DFT results

compound; space group; case; method; remark; result; experimental value
ordered Sc0.25Ga0.5Al0.25N; No. 156; neutral vacant Ga site (Va_{Ga}) (site 1 of 2), supercell of 32 atoms; PBE; -; maximum local spin moment 0.483 Bohr magnetons; -
ScAlO3 perovskite; -; Sc-site Hf (Hf_{Sc}), 25% Hf-doped; RPBE; -; maximum local spin moment 0.267 Bohr magnetons; -
MnO; No. 166; -; PBE; -; maximum local spin moment 4.043 Bohr magnetons; ordered moment = 4.7 μB (NaCl type, rhombohedrally distorted, for Mn)
Sn3N4; No. 141; Sn-site Al (Al_{Sn}) (4-fold site), 1-in-12 replacement; PBE; -; maximum local spin moment 0.085 Bohr magnetons; -
AlPb11S4Se4Te4; No. 156; -; PBE; doubtful: the moment doesn't fit the electron count, so bands are partly filled on this k-mesh; maximum local spin moment 0.050 Bohr magnetons; -
ordered CrSiTe2.5S0.5; -; free-standing 2D crystal; LDA; -; maximum local spin moment 3.499 Bohr magnetons; -
MgCr2O4; No. 141; -; LAK; -; maximum local spin moment 2.832 Bohr magnetons; ordered moment = 1.63 μB (for Cr, neutron powder diffraction)
Mg3Sb2; No. 164; neutral vacant Sb site (Va_{Sb}), supercell of 30 atoms; B3LYP; -; maximum local spin moment 0.022 Bohr magnetons; -
ordered AlTa0.5Nb0.5O4; No. 30; Ta-site W (W_{Ta}), 1-in-4 replacement; r2SCAN+D3(BJ); doubtful: differences from other cells or methods may come from unequal k-meshes, smearings or other settings; maximum local spin moment 0.396 Bohr magnetons; -
Pr2InGe2; No. 127; -; PBEsol; -; maximum local spin moment 2.014 Bohr magnetons; -
ordered BaZr0.5Ti0.5O3; No. 225; neutral vacant O site (Va_{O}) (site 2 of 3), supercell of 30 atoms; PBEsol; -; maximum local spin moment 0.012 Bohr magnetons; -
beta-TiCl3; No. 193; neutral vacant Ti site (Va_{Ti}), supercell of 24 atoms; PBE+D3(BJ); -; maximum local spin moment 0.000 Bohr magnetons; -
Mg3CoSi2O8; No. 26; -; WC; -; maximum local spin moment 2.537 Bohr magnetons; -
CaCo2As2; I4/mmm; (101) surface, 3.7 Å film; PBEsol; -; "maximum local spin moment 0.001 Bohr magnetons; electronic density of states near the Fermi level (within about 0.2 eV) 0.793 states/eV per atom"; -
Ni6GeAl; P4/mmm; -; PBE; -; maximum local spin moment 0.191 Bohr magnetons; -
CrNbO4(100); No. 119; 3.9 Å thick film; AM05; -; maximum local spin moment 2.685 Bohr magnetons; -
M'-YTaO4; No. 13; Ta-site W (W_{Ta}), 1-in-4 replacement; PBEsol; doubtful; maximum local spin moment 0.682 Bohr magnetons; -
Co4Ni3PtB4; Amm2; -; PBEsol; -; "maximum local spin moment 0.904 Bohr magnetons; energy relative to the composition-weighted average of CoNiB and CoPtB in their Fmmm forms -13.76 meV per atom"; -
TiRuGe2O8; Imm2; -; LDA; -; maximum local spin moment 0.795 Bohr magnetons; -
Ge2As2Te5; P-3m1; neutral Te vacancy (next to 3 As), 36-atom cell; PBE0; -; maximum local spin moment 0.230 Bohr magnetons; -
CrGaO3; No. 161; -; PBEsol; -; maximum local spin moment 2.388 Bohr magnetons; -
CeTe3; No. 63; free-standing 2D crystal, layer count 2; PBE+D3(BJ); -; maximum local spin moment 0.707 Bohr magnetons; -
V2CoNiGe2; No. 115; -; PBE; -; maximum local spin moment 0.446 Bohr magnetons; -
Ba3NiTa2O9; No. 164; -; WC; -; maximum local spin moment 1.596 Bohr magnetons; -
SrSO3; P21/m; V substituting for S, 1 in 6; PBEsol; doubtful; maximum local spin moment 0.494 Bohr magnetons; -
RuFeCl6; R3; sheet, 1 layer; PBE; -; maximum local spin moment 3.811 Bohr magnetons; -
VSn3O8; No. 71; -; LAK; -; maximum local spin moment 1.013 Bohr magnetons; -
CsCrS2; No. 166; S-site Sb (Sb_{S}), 1-in-14 replacement; r2SCAN; -; maximum local spin moment 2.898 Bohr magnetons; -
LaY2LuO6; No. 6; neutral vacant Y site (Va_{Y}) (4-fold site), supercell of 30 atoms; PBEsol; -; maximum local spin moment 0.483 Bohr magnetons; -
CuIn2O4; I41/amd; -; HSE03; -; maximum local spin moment 0.668 Bohr magnetons; -
cubic diamond (C); -; neutral interstitial C (C_{i}), supercell of 54 atoms; r2SCAN; doubtful; maximum local spin moment 0.261 Bohr magnetons; -
TiVO4; No. 31; -; PBEsol; -; maximum local spin moment 0.630 Bohr magnetons; -